Calculated properties

cubic Mn3Si in Pm-3m, constrained to the Mn3Ge lattice / SevenNet-0 (machine-learned potential) (remark: without LO-TO splitting) / highest zone-center phonon 258 cm⁻¹
tetragonal K2SrSnS4 in I-42m / r2SCAN (remark: without LO-TO splitting) / highest zone-center phonon 331 cm⁻¹
tetragonal BaAu2Sn2 in I4/mmm, constrained to the BaAu2Ga2 lattice / r2SCAN (remark: without LO-TO splitting) / highest zone-center phonon 181 cm⁻¹
tetragonal In4AsPSb2 in I-4, +2% [001] uniaxial strain / MACE-MPA-0+D3(BJ) (machine-learned potential) (remark: without LO-TO splitting) / highest zone-center phonon 310 cm⁻¹
trigonal CuLuSe2 in P3m1, constrained to the CuGaSe2 lattice / r2SCAN (remark: without LO-TO splitting) / highest zone-center phonon 240 cm⁻¹
FePdPt2 in P4/mmm, -1.5% uniaxial strain along [110] / PET-OMat-S (machine-learned potential) (remark: without LO-TO splitting) / highest zone-center phonon 205 cm⁻¹
orthorhombic CaPtPb2O6 in Cmmm, +1.5% [100] uniaxial strain / PBEsol (remark: without LO-TO splitting) / highest zone-center phonon 596 cm⁻¹
rhombohedral Hg4ZnS2Te3 in R3m / PBEsol (remark: without LO-TO splitting) / highest zone-center phonon 264 cm⁻¹
trigonal In4PSb3 in P3m1, constrained to the In4AsSb3 lattice / SevenNet-0 (machine-learned potential) (remark: without LO-TO splitting) / highest zone-center phonon 279 cm⁻¹
tetragonal LaAg2GeSi in I4mm, biaxially strained by +1.2% in the (001) plane / SevenNet-0 (machine-learned potential) (remark: without LO-TO splitting) / highest zone-center phonon 322 cm⁻¹
tetragonal TaPd in P4/nmm, biaxially strained by -1.5% in the (001) plane / r2SCAN (remark: without LO-TO splitting) / highest zone-center phonon 204 cm⁻¹
cubic AuCuZnAl in F-43m / PBEsol (remark: without LO-TO splitting) / highest zone-center phonon 241 cm⁻¹
orthorhombic SrO2 in Cmcm, biaxially strained by +2% in the (001) plane / r2SCAN (remark: without LO-TO splitting) / highest zone-center phonon 870 cm⁻¹; vs lab value: unstrained SrO2 (I4/mmm): highest zone-centre phonon = 865 cm⁻¹ (powder, Raman)
trigonal In6As5Sb in P3m1 / GFN1-xTB (tight binding) (remark: without LO-TO splitting) / highest zone-center phonon 241 cm⁻¹
tetragonal LiMgLaPd2 in I-4m2, -0.8% [100] uniaxial strain / PET-OMAD-S (machine-learned potential) (remark: without LO-TO splitting) / highest zone-center phonon 408 cm⁻¹
monoclinic Nb5VMo2 in C2, -4.5% [100] uniaxial strain / HSE06 (remark: without LO-TO splitting) / highest zone-center phonon 271 cm⁻¹
L12 Ni3Al, +2% uniaxial deformation along [001], cell otherwise fixed / PBEsol (remark: without LO-TO splitting) / highest zone-center phonon 331 cm⁻¹
tetragonal Zr2NbIn in P4/mmm / PBEsol (remark: without LO-TO splitting) / highest zone-center phonon 198 cm⁻¹
monoclinic Rb4RuO4 in C2/m, shear strain of +2.25% between the [100] and [010] directions / r2SCAN (remark: without LO-TO splitting) / highest zone-center phonon 691 cm⁻¹
tetragonal LiNi2P2 in I4/mmm / SG4 (remark: without LO-TO splitting) / highest zone-center phonon 504 cm⁻¹
BaMgO2 in P3121 / vdW-DF3-opt1 (remark: without LO-TO splitting) / highest zone-center phonon 633 cm⁻¹
ScPtGa in P63/mmc, on the lattice of TiPtGa / HSE06 (remark: without LO-TO splitting) / highest zone-center phonon 340 cm⁻¹
rhombohedral PdPt2Bi2 in R-3m, biaxially strained by +1% in the (0001) plane / PBEsol (remark: without LO-TO splitting) / highest zone-center phonon 170 cm⁻¹
monoclinic Eu2HfZrP4 in P2/m / r2SCAN (remark: not the ground state; without LO-TO splitting) / highest zone-center phonon 329 cm⁻¹